| Formula | Space group | lab value | Functional | Result |
|---|---|---|---|---|
| Mg3TeO6 | R-3 | - | DFT (r2SCAN) | strain at ultimate tensile strength (UTS) 14 %; ideal tensile strength in the [001] direction 21.1 GPa |
| BaSn2Cl6 | P-31m | - | r2SCAN+rVV10 | theoretical density 3.28 g/cm3; decomposition energy ΔEd (compound minus competing phases) 102 meV atom⁻¹; atomization energy per atom 3.61 eV/atom |
| Rb2LiNbS4 | Fddd | - | r2SCAN+rVV10 | theoretical density 2.88 g/cm3; decomposition energy ΔEd (compound minus competing phases) 9 meV atom⁻¹; atomization energy per atom 4.23 eV/atom |
| rock-salt strontium telluride | Fm-3m | smallest direct gap 3.6 eV (optical spectroscopy) | hybrid DFT (HSE06) | calculated smallest direct band-gap energy Eg,dir 3.29 eV |
| tuite (tricalcium phosphate) | - | density 3.447 g/cm³ (γ (tuite), polycrystal, natural mineral, X-ray density for ideal composition, synchrotron X-ray diffraction); Ca3(PO4)2 (phase not stated): cohesive energy 7278 kJ/mol (298 K, standard enthalpy of atomisation) | DFT (r2SCAN) | theoretical density 3.48 g/cm3; decomposition energy ΔEd (compound minus competing phases) 15 meV atom⁻¹; atomization energy per atom 5.87 eV/atom |
| MnFe3Co4 | Im-3m | - | DFT (r2SCAN) | theoretical density 8.27 g/cm3; decomposition energy ΔEd (compound minus competing phases) -2 meV atom⁻¹; atomization energy per atom 4.75 eV/atom; DOS at EF 0.17 per eV per atom |
| spinel sodium tungstate | - | formation enthalpy -1543.9 kJ/mol | DFT (r2SCAN) | enthalpy of formation -2.34 eV/atom |
| orthorhombic CaVO3 | Pnma | - | hybrid DFT (HSE06) | average volume per atom 10.7 Å3/atom |